Formula & Symmetry & System & Theory & Remark & Result & experimental value \\
\hline
ordered Mg0.5Cd0.5Ga2O4 & F-43m & - & DFT-PBEsol & - & electron band mass 0.24 m₀ & - \\
BeCo2Si (beryllium cobalt silicide) & Fm-3m & at the lattice parameters of MnCo2Si & DFT-r2SCAN & - & net magnetic moment μ 0.11 μB per atom & - \\
ZrPtSi (zirconium platinum silicide) & Pnma & - & PET-OMAD-S (machine-learned potential) & - & atomic volume 16.0 Å³ per atom & volume = 16.17 Å³/atom (295 K, diffraction) \\
BeHgZn2Te4 (beryllium mercury zinc telluride) & C2 & (001) in-plane biaxial strain of +2.4% & SevenNet-0 (machine-learned potential) & - & energy difference ΔE with respect to the unstrained lattice 7.118 meV per atom; half-trace of the in-plane stress tensor (compression negative) 1.619 GPa & - \\
V2NP & R-3m & - & DFT-PBE & - & atomic volume 11.2 Å³ per atom & - \\
trigonal tellurium & P3221 & [1-100] axis strained uniaxially by -3% & PET-OMat-S+D3(BJ) (machine-learned potential) & - & atomic volume 32.5 Å³ per atom & unstrained Te (P3121): volume = 34.00 Å³/atom (diffraction) \\
GaAl & R-3m & +3% biaxial strain in the (10-10) plane, other dimensions held & DFT-PBE & doubtful & energy difference ΔE with respect to the unstrained lattice 11.16 meV per atom & - \\
YAl3B2N6 & P3m1 & - & DFT-HSE06 & - & calculated band-gap energy 0.00 eV & - \\
GeSi5 & I-4m2 & (110) in-plane biaxial strain of -0.5% & DFT-PBE & - & calculated minimum direct energy gap 0.562 eV & - \\
Pb2ZrTiO6 & Pmm2 & - & MACE-MPA-0+D3(BJ) (machine-learned potential) & - & atomic volume 14.0 Å³ per atom & - \\
Sb2Te3 (diantimony tritelluride) & - & 2D slab, -3% in-plane biaxial strain & MACE-MPA-0+D3(BJ) (machine-learned potential) & without LO-TO splitting & highest optical phonon frequency at Γ 187 cm^-1 & - \\
ordered Ga0.5Al0.5P & P3m1 & external pressure of 1 GPa & PBEsol+D3(BJ) & - & mean clamped-ion dielectric constant 9.420 & - \\
ordered Cs0.5Na1.5S & C2/m & - & PBEsol+D3(BJ) & - & atomic volume 26.6 Å³ per atom & - \\
ordered W0.5Mo0.5N & Pmc21 & - & DFT-PBEsol & - & atomic volume 9.9 Å³ per atom & - \\
WTiO4 (tungsten titanium oxide) & Cmmm & (010) in-plane biaxial strain of +1% & PET-OMat-S (machine-learned potential) & doubtful: it relaxed to a cell whose proportions differ from the given one's by over 8% & atomic volume 11.7 Å³ per atom & - \\
Ag2Hg & P6/mmm & on the lattice of Ag2Bi & PBE+D3(BJ) & - & lowest Γ-point phonon frequency excluding acoustic modes (imaginary reported as negative) -48.80 cm^-1 & - \\